Calculated properties

compound	space group	system	theory	volume [Å³ per atom]	experiment
CFe4Ni2	Fd-3m	-	DFT (PBE)	11	-
CuI2P2Ru2	F-43m	-	DFT (PBE)	21	-
MnNiAsBr	P3m1	at 8 GPa	DFT (PBEsol)	15	-
AlGaSb2	R3m	-	DFT (PBE)	30	-
BSb	F-43m	-	SCAN	18	-
IrO8Ru3	C2/m	-	DFT (PBEsol)	10	-
FeLa2S6Ti	Fm-3m	-	SevenNet-0 (machine-learned potential)	19	-
As6Ca5Ga2	Pbam	at 2 GPa	MACE-MPA-0 (machine-learned potential)	24	As6Ca5Ga2 (Pbam) at ambient pressure: volume = 23.90 Å³/atom (diffraction)
HfPtS2Se2	Pm	-	PET-OMat-S+D3(BJ) (machine-learned potential)	21	-
Al2BiLaO6	I-42m	+0.75% uniaxial strain along [100]	DFT (r2SCAN)	11	-
PbS6Zn5	P3m1	-	DFT (PBEsol)	21	-
Ag4SeTe	Pc	at 1 GPa	DFT (PBEsol)	20	-
Al3PAsSb	P3m1	-1.5% biaxial strain in the (0001) plane	LAK	24	-
D022 titanium trialuminide	I4/mmm	-2.4% uniaxial strain along [110]	DFT (PBE)	16	-
AgCu2Ni	I-4m2	-	DFT-LDA	12	-
Cu2GaInS4	I-4	-	DFT (PBEsol)	19	-